We ran r2SCAN on the (100) surface of Ca2Au2Pb (P4/mbm) (4.0 Å film) and found that its electron work function is 3.26 eV.

We ran r2SCAN on the (0001) surface of hexagonal PrH3O3 (3.7 Å film) and found that its electron work function is 2.78 eV.

When the (111) surface of L12 Fe3Ni (Pm-3m) (8.3 Å film) is calculated with PBE, the electron work function is 4.79 eV.

We ran PBEsol on the (10-10) surface of NiAs-type PtBi (P63/mmc) (11.3 Å film) and found that its electron work function is 4.19 eV.

When the (001) surface of η-AuSn4 (Ccce, orthorhombic) (10.0 Å film) is calculated with PBE, the electron work function is 4.28 eV.

When the (010) surface of Pd2SiGe (Pmc2_1, orthorhombic) (18.5 Å film) is calculated with r2SCAN, the electron work function is 4.33 eV.

We ran PBE+D3(BJ) on an atomically thin sheet of TaMoSe4 (Cm, monoclinic) (2 layers) and found that its electron work function is 5.42 eV.

We ran PBEsol on the (100) surface of NiPdGe2 (Pmn2_1, orthorhombic) (3.5 Å film) and found that its electron work function is 4.86 eV.

We ran PBE on the (100) surface of YAlSi (Cmcm) (6.0 Å film) and found that its electron work function is 3.43 eV.

We ran LDA on the (0001) surface of MoSn2 (P6_222, hexagonal) (9.8 Å film) and found that its electron work function is 4.44 eV.

We ran PBEsol on the (0001) surface of Mn3Ge (P6_3/mmc, hexagonal) (8.2 Å film) and found that its electron work function is 4.74 eV.

We ran PBE on the (11-20) surface of TaNbN2 (P-6m2) (7.4 Å film) and found that its electron work function is 4.01 eV.

When an atomically thin sheet of TaNbW2S8 is calculated with PBE, the electron work function is 5.93 eV.

We ran PBEsol on the (0001) surface of Fe3Sn (P6_3/mmc, hexagonal) (4.3 Å film) and found that its electron work function is 4.60 eV.

We ran PBE on the (010) surface of Ba2AlAs (Amm2, orthorhombic) (10.2 Å film) and found that its electron work function is 2.75 eV.

When the (0001) surface of HfNi3 (P6_3/mmc, hexagonal) (12.9 Å film) is calculated with PBE, the electron work function is 4.68 eV.

We ran LAK on the (100) surface of ZrSiS (zirconium silicon sulfide) (P4/nmm, tetragonal) (10.5 Å film) and found that its electron work function is 4.46 eV.

When the (001) surface of NaCl-type thorium mononitride (12.8 Å film) is calculated with PBEsol, the electron work function is 1.84 eV. In the lab, ThN (Fm-3m) shows a work function of 3.1 eV.

When the (111) surface of antifluorite diiridium phosphide (6.5 Å film) is calculated with LDA, the electron work function is 4.67 eV.

We ran PBE on the (110) surface of PtGa (P213) (6.9 Å film) and found that its electron work function is 4.49 eV.

We ran PBE on the (010) surface of PtNiGe2 (Pmc2_1, orthorhombic) (12.1 Å film) and found that its electron work function is 4.70 eV.

When the (11-20) surface of SnCdTe2 (R-3m, rhombohedral) (6.7 Å film) is calculated with PBE, the electron work function is 4.57 eV.

We ran PBEsol on the (100) surface of InTe (C2/m) (11.5 Å film) and found that its electron work function is 4.32 eV.

We ran PBE on the (10-10) surface of hexagonal FeSe (P63/mmc) (6.6 Å film) and found that its electron work function is 5.06 eV. Experimentally, FeSe (P4/nmm) has a work function of 5.05 eV (on the (001) face, by laser photoemission, on a cleaved crystal).